Calculated properties

When interstitial hydrogen (H$_\text{i}$) in ZnY$_2$S$_4$ (Pnma) (in the growth that favours it most) is calculated with r2SCAN with HSE06 band edges (remark: further charges may be stable), the formation energy with Fermi level at valence band top (charge +1) is -0.30 eV and the formation energy with Fermi level at valence band top (charge -1) is 3.82 eV.
When a (100)-oriented surface of InZn$_3$Sr$_3$ (Cmcm) (outermost layer InZn3Sr3, subsurface InZn3Sr3) is calculated with r²SCAN, the tensile surface stress averaged over directions is 0.7 N/m.
We ran r2SCAN+rVV10 on Fe$_2$KRbP$_2$ (P4mm) and found that its magnetic moment is 0.00 μB per atom.
When zinc-site nickel (NiZn) in zinc-blende ZnSe is calculated with HSE06, the emission width at 300 K (hole capture at charge -1) is 0.26 eV.
When an oxygen-on-fluorine antisite (OF) in Li$_2$B$_6$O$_9$F$_2$ (Cc) (site 4a at 0.27 0.36 0.15) is calculated with r2SCAN with HSE06 band edges (remark: further charges may be stable), the unpaired electrons (charge 0) is 1 and the unpaired electrons (charge -1) is 0.00.
When a (100)-oriented surface of olivine-type SnMg$_2$Se$_4$ (outermost layer Mg, subsurface 2 Se) is calculated with r2SCAN+rVV10, the surface energy is 0.45 J/m².
We ran r²SCAN on a (001)-oriented surface of ZnCa$_2$N$_2$ (I4/mmm) (outermost layer Ca, subsurface N, from the bulk band edges) and found that its electron affinity is 0.99 eV.
We ran r2SCAN+rVV10 on Ta2NbTe6 (C2/m) and found that its layer spacing in the crystal is 6.75 Å and its shortest contact between layers is 3.62 Å.
When a vacancy on the boron sublattice (VB) in Sr$_6$ScAlB$_6$O$_{18}$ (R$\bar{3}$) is calculated with r2SCAN with HSE06 band edges, the emission width at 300 K (electron capture at charge -2) is 0.73 eV.
When a (001)-oriented surface of FeBaTeO$_6$ (C2) (outermost layer a half-occupied layer of Ba, subsurface O, from the bulk band edges) is calculated with r²SCAN, the electron affinity is 2.41 eV.
We ran r2SCAN with HSE06 band edges on cesium-site strontium (SrCs) in CsOH·2H$_2$O (Pca2$_1$) (site 4a at 0.15 0.4 0.39, in the growth that favours it most) and found that its formation energy with Fermi level at valence band top (charge +1) is -2.17 eV, its formation energy with Fermi level at valence band top (charge 0) is 3.75 eV and its formation energy with Fermi level at valence band top (charge -1) is 9.89 eV.
When the (01-18) surface of MgZnTe2 (R3m) (ending in MgZnTe2 over MgZnTe2, from the bulk band edges) is calculated with r2SCAN+rVV10, the electron affinity is 3.84 eV.
When barium-site potassium (KBa) in ZnLa$_2$BaS$_5$ (I4/mcm) (in the growth that favours it most) is calculated with r2SCAN with HSE06 band edges (remark: further charges may be stable), the formation energy with Fermi level in mid gap is 0.27 eV.
When the (10-1) surface of SrTa2O6 (C2/m) (ending in O over O and Ta) is calculated with r²SCAN, the filled surface states above valence top is 0.78 eV and the tensile surface stress averaged over directions is 1.8 N/m.
When a (111)-oriented surface of GaFe$_{14}$Ge (Cmmm) (outermost layer Fe$_7$Ge, subsurface Fe$_7$Ga and, on the other side, outermost layer Fe$_7$Ga, subsurface Fe$_7$Ge) is calculated with r²SCAN, the mean surface energy is 2.17 J/m² and the mean tensile surface stress averaged over directions is 2.0 N/m.
Measurements on PbCs4Br6 (R-3c) find an optical gap of 3.9 eV (Pb2+ A-band transition energy) and an optical gap of 3.6 eV (powder, 295 K, diffuse reflectance). When zero-dimensional perovskite PbCs$_4$Br$_6$ is calculated with r2SCAN+rVV10, the calculated least direct gap is 4.20 eV and the calculated band gap with spin-orbit coupling is 3.46 eV.